Calculated properties

1. orthorhombic ordered HfNI₀.₅Br₀.₅ (Pmm2): HSE06+D3 computed least direct gap 2.80 eV, density 7.56 g/cm³, energy above competing phases 24 meV/atom
2. monoclinic K₂(NO₂)I (Cm): the Bethe-Salpeter equation for an X-ray absorption spectrum (on r2SCAN's bands) cross-section at the first peak of the O K edge by the Bethe-Salpeter equation 2.976 Mb
3. tetragonal LuZrGe (P4/nmm): isotropic Eliashberg theory in PBEsol superconducting temperature by isotropic Eliashberg theory 0.5 K
4. monoclinic Mg₂Ti₃O₈ (C2/m): DFT-r2SCAN density 3.72 g/cm³, cohesive energy 6.29 eV/atom
5. rhombohedral Ba₂BiNbO₆ (R-3): a fit to the RPA's screening (on r2SCAN's bands) inverse range of the screening 1.35 Å⁻¹
6. ZnZr(BO3)2 (R-3): DFT-HSE06 computed band gap 5.89 eV
7. LiBaAs (P-6m2): r2SCAN+rVV10 density 4.53 g/cm³, energy above competing phases 44 meV/atom, cohesive energy 3.45 eV/atom
8. tetragonal Mg₂B₂₄C (P-4n2): DFT-r2SCAN net moment 0.00 μB/atom
9. orthorhombic CsAuS (Cmcm): r2SCAN+rVV10 energy of formation -0.89 eV/atom
10. tetragonal Al₄Si₉P₃ (P-4m2): DFT-r2SCAN energy of formation -0.23 eV/atom
11. rhombohedral RaPb₂Bi₂Sb₂ (R-3m): r2SCAN+rVV10 net moment 0.00 μB/atom
12. orthorhombic ScSCl (Pmmn): DFT-HSE06 computed least direct gap 3.11 eV
13. AgCd(NO2)3 (C2): DFT-r2SCAN net moment 0.00 μB/atom
14. hexagonal HfVInC (P-6m2): DFT-r2SCAN largest atomic moment 0.75 μB, magnetisation 0.00 T, size of the spin polarisation at Fermi level 0.0 %, lead of parallel spins over the best other order -15 meV per magnetic atom
15. RhBO3 (P6322): DFT-r2SCAN computed least direct gap 1.46 eV
16. cubic PaZrTc₂ (Fm-3m): r2SCAN, Reuss's bound at 300 K Reuss bulk modulus at 300 K by r2SCAN 166 GPa
17. monoclinic CsNbMoO₆ (Cc), non-spin-polarized: DFT-r2SCAN density 4.85 g/cm³, cohesive energy 5.84 eV/atom
18. tetragonal ScZr₂Te (I-4): r2SCAN, from the Fermi surface mean plasma frequency 1.38 eV
19. orthorhombic MgGeN₂ (magnesium germanium nitride) (Pmc2₁): DFT-HSE06 computed least direct gap 3.42 eV; vs measured: MgGeN2 (Pna21): band gap 4.28 eV (film, optical transmittance)
20. YTiSi (P4/nmm): DFT-r2SCAN largest atomic moment 0.69 μB, magnetisation 0.08 T, size of the spin polarisation at Fermi level 31 %, lead of parallel spins over the best other order 37.4 meV per magnetic atom
21. L12 YPt₃ (Pm-3m), compare: elements: DFT (LDA) volume in LDA 16.39 Å³ per atom, formation energy in LDA -1.024 eV per atom; vs measured: volume 16.93 Å³/atom (diffraction), formation enthalpy -348 kJ/mol (give or take 0.021, by direct synthesis calorimetry)
22. CaZnBeN2 (P3m1): r2SCAN, averaged at 300 K mean hole mass 0.67 mₑ
23. orthorhombic Na₃AlP₂ (Ibam), temperature: 300: Boltzmann equation in PET-MAD (on a structure that the potential relaxed and DFT didn't) mean lattice thermal conductivity at 300 K by the Boltzmann equation in a learned potential 1.50 W/(m K), lattice thermal conductivity in its best direction at 300 K by the Boltzmann equation in a learned potential 1.90 W/(m K), lattice thermal conductivity in its worst direction at 300 K by the Boltzmann equation in a learned potential 1.30 W/(m K), ratio of the best direction's lattice thermal conductivity to the worst's at 300 K by the Boltzmann equation in a learned potential 1.49, mean lattice thermal conductivity with one isotope of each element at 300 K by the Boltzmann equation in a learned potential 1.50 W/(m K), mean width of the phonons, as a share of their frequency, at 300 K by the Boltzmann equation in a learned potential 4.8 %
24. Sc2TcZn (Fm-3m): DFT-PBEsol logarithmic mean energy of the phonons that couple 16.4 meV, London penetration depth without defects 49 nm, coherence length without defects 454 nm, product of λ and the phonons' mean square energy 190 meV²